At the DFT (PBE) level, InGa3As4 (P3m1) (remark: doubtful) shows an elastic constant C44 of 27.98 GPa, a Poisson's ratio (Hill average) of 0.262, a Vickers hardness (empirical estimate) of 4.813 GPa, a longitudinal speed of sound in a polycrystal of 4.381 km/s, a transverse speed of sound in a polycrystal of 2.489 km/s and an elastic Debye temperature of 281.1 K.
According to DFT (PBEsol), Cs2NaCoF6 (Fm-3m) (-1.5% [111] uniaxial strain) has a volume of 16.1 Å³/atom.
According to MACE-MPA-0 (machine-learned potential), BaPbRu2O6 (Imm2) has a volume of 13.2 Å³/atom.
According to SCAN, KScZr2O6 (Amm2) has a mean electron mass of 1.63 m_e.
At the r2SCAN+rVV10 level, HfWS2Se2 (P3m1) shows a density of states within about 0.2 eV of the Fermi level of 0.143 states/eV per atom.
At the MACE-MPA-0 (machine-learned potential) level, lutetium tantalate (LuTaO4) (C2) shows a volume of 12.8 Å³/atom. Measurements on LuTaO4 (P2/c) find a volume of 11.92 Å³/atom (diffraction).
At the DFT (PBEsol) level, ScMn2SbO6 (Fm-3m) (remark: not the ground state) shows a largest spin moment on one atom of 4.598 μB. Experimentally, ScMn2SbO6 (R3) has an ordered moment of 4.62 μB (for Mn, 4 K, neutron powder diffraction).
At the MACE-MPA-0 (machine-learned potential) level, TaNb3N4 (P-6m2) shows a volume of 10.9 Å³/atom.
At the DFT (PBE) level, HInO2 (Pmn21) ((001)-plane biaxial strain: -2.4%) shows a mean electron mass of 0.24 m_e.
At the TPSS level, AgAl (R-3m) shows a calculated band gap of 0.00 eV.
According to HSE06@PBE, InGa3O6 (Cm) (-2.4% biaxial strain parallel to (100), zero out-of-plane strain) has a calculated smallest direct gap of 3.510 eV. In experiments on In0.5Ga1.5O3 (alloy, monoclinic beta-Ga2O3 type (dominant), C2/m), the band gap is 4.55 eV (film).
According to r2SCAN meta-GGA, YAu4In (F-43m) (remark: doubtful) has a density of states within about 0.2 eV of the Fermi level of 0.108 states/eV per atom.